First-principles data

PBE predicts that La$_2$Cu$_2$O$_5$ in No. 55 has a mean atomic volume of 12.7 A^3/atom. When La2Cu2O5 (Pbam) is measured, the volume is 12.52 Å³/atom (296 K, diffraction).

HSE06+D3 gives SnP$_2$SeS$_5$ in No. 1 a mean atomic volume of 22.0 A^3/atom.

r2SCAN gives ScNi$_3$Rh$_3$B$_3$ in No. 186 a mean atomic volume of 11.0 A^3/atom.

PBE gives lead(II) iodide (PbI$_2$) in No. 141 a mean atomic volume of 49.6 A^3/atom. Experimentally, PbI2 (R-3m) has a volume of 41.84 Å³/atom (diffraction).

HSE06 predicts that K$_4$Ta$_3$NbO$_{12}$ in No. 166 has a mean atomic volume of 12.7 A^3/atom.

r2SCAN gives Ni$_{13}$In$_9$ in No. 12 a mean atomic volume of 14.5 A^3/atom.

r2SCAN gives RbCuZnF6 in Imma a mean atomic volume of 14.6 A^3/atom.

r2SCAN predicts that ThMn2B6 in Immm has a mean atomic volume of 9.4 A^3/atom.

r2SCAN gives Sc$_2$CuAl$_3$ in No. 63 a mean atomic volume of 17.0 A^3/atom.

r2SCAN+rVV10 gives K$_3$Na$_2$Se$_4$I in No. 166 a mean atomic volume of 32.3 A^3/atom.

r2SCAN gives NaAsSeS in No. 9 a mean atomic volume of 24.6 A^3/atom.

r2SCAN gives UNiSn in F-43m a mean atomic volume of 21.9 A^3/atom. As measured, it has a volume of 21.92 Å³/atom (diffraction).

PBE gives Ba$_3$I$_5$Cl in No. 11 a mean atomic volume of 72.7 A^3/atom.

r2SCAN+D4 predicts that Hg2TeO3 in Pma2 has a mean atomic volume of 20.1 A^3/atom. As measured, it has a volume of 19.69 Å³/atom (diffraction).

r2SCAN gives europium orthosilicate (Eu$_2$SiO$_4$) in No. 20 a mean atomic volume of 14.5 A^3/atom. In the lab, Eu2SiO4 (Pnma) shows a volume of 14.10 Å³/atom (diffraction).

r2SCAN predicts that SrPdSn in Pnma has a mean atomic volume of 24.8 A^3/atom.

r2SCAN+rVV10 gives orthorhombic ruthenium diboride a mean atomic volume of 8.9 A^3/atom. In experiments on it, the volume is 8.97 Å³/atom (diffraction).

r2SCAN predicts that Cr$_2$W$_2$N$_5$ in No. 139 has a mean atomic volume of 10.1 A^3/atom.

r2SCAN+U predicts that Fe$_7$V$_3$O$_{16}$ in No. 8 has a mean atomic volume of 10.7 A^3/atom.

r2SCAN gives Fe$_5$CoP$_3$ in No. 38 a mean atomic volume of 10.9 A^3/atom.

r2SCAN predicts that Hf$_2$TiB$_6$ in No. 194 has a mean atomic volume of 9.5 A^3/atom.

r2SCAN gives tetragonal barium tungstate a mean atomic volume of 16.8 A^3/atom.

PBE gives Ti$_2$Ta$_3$Ru$_5$ in No. 166 a mean atomic volume of 15.5 A^3/atom.

r2SCAN gives beta-CeZnPO a mean atomic volume of 17.9 A^3/atom.